Computed values

Within PET-OMAD-S (machine-learned potential), B2 ruthenium monosilicide (uniaxial strain ε = -2.4% along [111]) is found to have a lowest zone-centre optic mode frequency (negative when imaginary) of 220.4 1/cm.

When unstrained P (black phosphorus (orthorhombic), Cmce) is measured, the band gap is 0.33 eV (4.4 K, scanning tunneling spectroscopy). Within rVV10, black P (space group Cmce) (-1.5% uniaxial strain along [100]) is found to have a calculated energy gap of 0.00 eV.

Within PBEsol, Al4Ga3Ba (space group P4/mmm) is found to have a density of states N(E) averaged over approximately EF ± 0.2 eV of 0.230 states/eV per atom.

Within PBEsol+U, Zn4MgSeTe4 (space group Imm2) is found to have a mean clamped-ion dielectric constant of 7.842 and a directionally averaged long-wavelength refractive index of 2.800.

Zr3S4Te2 (space group P3m1) (-1% (0001) biaxial strain) was studied in rVV10 (remark: without LO-TO splitting), where its maximum zone-center phonon frequency (no LO-TO splitting) equals 317 1/cm.

Measurements on unstrained Lu2Si2O7 (C2/m) find a volume of 12.51 Å³/atom (293 K, diffraction). thortveitite-type lutetium disilicate (+1.5% (100) biaxial strain) was studied in PET-MAD-S 1.6 (machine-learned potential), where its volume per atom equals 12.7 A^3/atom.

Sn2NaKCl6 (space group R3) was studied in AM05, where its calculated minimum direct energy gap equals 3.274 eV.

RhLaP (space group I41md) was studied in LDA, where its volume per atom equals 19.6 A^3/atom.

Within r²SCAN, Mg2Cd3SSe4 (space group R3m) (-1.5% biaxial strain in the (0001) plane) is found to have a strain energy Es of 3.446 meV/atom and a mean biaxial stress (tension positive) of -1.375 GPa.

Within r²SCAN+SOC, Y2MgB6 (space group P6/mmm) is found to have a heat of formation of -0.46 eV per atom.

Within LDA, Ga3AlMg2O8 (space group R-3m) is found to have a calculated energy gap of 3.57 eV.

Within PET-MAD-S 1.6 (machine-learned potential), B4N2PAs (space group R3m) (uniaxial strain ε = -1% along [0001]) is found to have a strain energy Es of 1.649 meV/atom and a uniaxial normal stress (compression negative) of -5.827 GPa.

Within HSE06, Ba2NiAgN (space group P4/mmm) is found to have a density of states N(E) averaged over approximately EF ± 0.2 eV of 0.387 states/eV per atom, a Voigt–Reuss–Hill shear modulus of 26.96 GPa, a Hill-averaged Young's modulus of 69.39 GPa, an elastic stiffness coefficient c11 of 91.88 GPa, an elastic stiffness coefficient c12 of 22.47 GPa and an elastic stiffness coefficient c13 of 28.88 GPa.

Cs2Ca2SbBi (space group P4mm) was studied in HSE06, where its volume per atom equals 44.8 A^3/atom.

Within r²SCAN, SrV2O6 (strontium metavanadate) (space group C2/m) is found to have a length of lattice vector a of 9.293 angstrom, a length of lattice vector b of 3.635 angstrom, a unit-cell parameter c of 7.396 angstrom, a mass density of 4.024 g cm⁻³, a mean NN distance of 1.802 angstrom and a β (conventional cell) of 109.4 degrees.

In the lab, VS2 (P-3m1) shows a highest zone-centre phonon of 390 cm⁻¹ (powder, 5 K, far-infrared absorption in a CsI pellet). VS2 (space group P63mc) was studied in r²SCAN+D3(BJ) (remark: doubtful; without LO-TO splitting), where its maximum zone-center phonon frequency (no LO-TO splitting) equals 410 1/cm.

Y4Hf3ZrSb4 (space group C2/m) was studied in SevenNet-0 (machine-learned potential), where its transverse elastic wave velocity in the polycrystal equals 1.768 km s⁻¹ and its Debye temperature from elastic constants equals 202.1 K.

Within PBEsol, Ru3ScB2 (space group P6/mmm) is found to have a volume per atom of 12.4 A^3/atom.

Within r²SCAN-L, AlB3N3P (space group R3m) is found to have a heat of formation of -0.68 eV per atom.

Within MACE-MPA-0 (machine-learned potential), TlHg2LiSe2O2 (space group C2) is found to have a bulk modulus of 49 GPa.

Within HISS, Mg2RuGa3 (space group R-3m) is found to have a density of states N(E) averaged over approximately EF ± 0.4 eV of 0.287 states/eV per atom.

InBi (indium monobismuthide) (space group F-43m) was studied in r²SCAN, where its density of states N(E) averaged over approximately EF ± 0.4 eV equals 0.087 states/eV per atom, its Voigt–Reuss–Hill shear modulus equals 16.58 GPa, its Hill-averaged Young's modulus equals 43.17 GPa, its elastic stiffness coefficient c11 equals 50.76 GPa, its elastic stiffness coefficient c12 equals 28.99 GPa and its elastic stiffness coefficient c44 equals 22.00 GPa.

In2ZnSc (space group P4/mmm) was studied in optB86b-vdW, where its density of states N(E) averaged over approximately EF ± 0.2 eV equals 0.333 states/eV per atom and its Fermi-surface average of vF equals 7.745 10⁵ m/s.

Al2Fe5 (space group R-3m) was studied in HSE06, where its calculated energy gap equals 0.00 eV.

In the lab, SiSe2 (phase not stated) shows a band gap of 2.4 eV. SiSe2 (silicon(IV) selenide) (space group Pa-3) was studied in HSE06+D3(BJ), where its calculated energy gap equals 0.00 eV.

Within HSE06, GeCu3 (space group P63/mmc) is found to have a heat of formation of -0.03 eV per atom.

Within r²SCAN, In2TeS4 (space group I4/m) is found to have a volume per atom of 26.7 A^3/atom.

Ga4PSb3 (space group P3m1) was studied in r²SCAN+SOC, where its calculated energy gap equals 0.00 eV.

Within PBEsol, GaAuZr2 (space group Cmmm) is found to have a ν_VRH of 0.346, a polycrystalline longitudinal sound velocity of 4.394 km s⁻¹, a transverse elastic wave velocity in the polycrystal of 2.133 km s⁻¹ and a Debye temperature from elastic constants of 269.3 K.

Within PBEsol, Cd4Mg2STe5 (space group P3m1) (remark: doubtful) is found to have a mean clamped-ion dielectric constant of 7.441 and a directionally averaged long-wavelength refractive index of 2.728.

Within r²SCAN+SOC, AlWTiC (space group P-3m1) is found to have a calculated energy gap of 0.00 eV.

Within PBEsol, Co2ZrLaSi2 (space group P-3m1) is found to have a bulk modulus of 122 GPa.